1. lead sulphide (PbS) (space group R3m, No. 160): DFT-r2SCAN net spin moment 0.00 Bohr magnetons per atom
2. NaNiBe12 (space group Fm-3c): r2SCAN+rVV10 ρ_calc 2.27 g/cm³, energy above the convex hull of competing phases 167 meV/atom, cohesive energy 3.70 eV/atom, N(EF) 0.39 per eV per atom
3. MoSiO5 (space group Cc): DFT-r2SCAN net spin moment 0.00 Bohr magnetons per atom
4. K₂Si₄S₉ (space group P1, No. 1), compare: mixture: LDA against the same mixture formation energy with respect to competing phases (LDA) 35 meV/atom
5. Tl2TeCl6 (space group P21/c): DFT-PBE V/N 33.9 Å^3/atom [expt.: Tl2TeCl6 (Fm-3m): volume = 28.68 Å³/atom (diffraction)]
6. SrCaAl4 (space group F-43m): DFT-r2SCAN net spin moment 0.00 Bohr magnetons per atom
7. NiFeO₂(OH) (space group R3m, No. 160): DFT-HSE06 calculated min. direct gap 2.74 eV
8. BaP₂ (space group C2/c, No. 15): derived from diffusion Monte Carlo on cohesion (with LDA's fixed nodes, against r2SCAN+rVV10) DMC lowering of the cohesive energy 0.26 eV/atom
9. CsCoFeO₄ (space group I4̄, No. 82): r2SCAN+U+rVV10 formation energy -1.37 eV/atom
10. CsLaS₂ (space group P3̄m1, No. 164): r2SCAN+rVV10 ρ_calc 4.29 g/cm³, cohesive energy 4.93 eV/atom
11. CsV₃Sn₃Sb₂ (space group P3m1, No. 156): DFT-r2SCAN V/N 28.1 Å^3/atom
12. CoCO₂Br₂ (space group I4̄2d, No. 122): r2SCAN+rVV10 formation energy -0.91 eV/atom
13. LaLuS3 (space group Cmcm): DFT-PBE V/N 23.8 Å^3/atom
14. BaLa₂PdO₅ (space group P4/mbm, No. 127): DFT-PBE net spin moment 0.00 Bohr magnetons per atom
15. TlAg₅S₃ (space group P6₃/mcm, No. 193): DFT-HSE06 calculated min. direct gap 1.20 eV, ρ_calc 6.53 g/cm³, energy above the convex hull of competing phases -14 meV/atom
16. Pt₂ZrSe₆ (space group P3̄1m, No. 162): r2SCAN+rVV10 net spin moment 0.00 Bohr magnetons per atom
17. RbSn2Br5 (space group I4/mcm): DFT-HSE06 calculated min. direct gap 3.25 eV [expt.: optical gap = 3.2 eV (powder, optical spectroscopy)]
18. Cs₃Fe₅O₁₀ (space group P1, No. 1): r2SCAN+U largest local moment 3.63 Bohr magnetons, Js 0.00 T, E(lowest non-FM order) − E(FM) -152 meV per magnetic atom
19. Sr₂HoOsO₆ (space group I4/m, No. 87): DFT-r2SCAN ρ_calc 7.59 g/cm³, energy above the convex hull of competing phases 8 meV/atom
20. MgAl3SiN5 (space group P1): DFT-r2SCAN ρ_calc 3.22 g/cm³, energy above the convex hull of competing phases 15 meV/atom, cohesive energy 5.62 eV/atom
21. α-disodium disulfide (space group P6̄2m, No. 189): DFT-HSE06 formation energy -0.92 eV/atom [expt.: formation enthalpy = -201.3 kJ/mol (298 K)]
22. TlCu₃S₂ (space group P6₃/mmc, No. 194): DFT-HSE06 net spin moment 0.00 Bohr magnetons per atom
23. Cs₂NiF₅ (space group P4/mmm, No. 123): DFT-r2SCAN ρ_calc 4.18 g/cm³, energy above the convex hull of competing phases -24 meV/atom, cohesive energy 3.91 eV/atom
24. KCu₂S₂ (space group I4/mmm, No. 139): DFT-PBEsol net spin moment 0.00 Bohr magnetons per atom
25. Tl2Mg(CO3)2 (space group R-3): r2SCAN+rVV10 formation energy -1.70 eV/atom
26. NiV2Se4 (space group C2/m): DFT-r2SCAN largest local moment 1.85 Bohr magnetons, Js 0.00 T, E(lowest non-FM order) − E(FM) -12 meV per magnetic atom
27. RaSrTh₂O₆ (space group P2₁/m, No. 11): DFT-r2SCAN formation energy -3.58 eV/atom
28. MnVBO₄ (space group Pnma, No. 62): DFT-r2SCAN ρ_calc 4.39 g/cm³, energy above the convex hull of competing phases 24 meV/atom, cohesive energy 6.07 eV/atom
29. KMoS₂ (space group P2/c, No. 13): DFT-r2SCAN largest local moment 1.90 Bohr magnetons, Js 0.00 T, E(lowest non-FM order) − E(FM) -103 meV per magnetic atom
30. ScThS₃ (space group Cmcm, No. 63): r2SCAN+rVV10 average discharge voltage to a 0.05 V cutoff vs. Li metal 0.36 V, Li storage capacity down to 0.05 V 431 mAh/g, volume change on Li uptake down to 0.05 V 81 %
31. RhPd₃Cu₄ (space group Im3̄m, No. 229): DFT-r2SCAN largest local moment 0.62 Bohr magnetons, Js 0.13 T, absolute value of the spin polarization at EF 64 %, E(lowest non-FM order) − E(FM) 33 meV per magnetic atom
32. CaMg₂Cu₃As₃ (space group Amm2, No. 38): DFT-HSE06 ρ_calc 5.40 g/cm³, energy above the convex hull of competing phases 37 meV/atom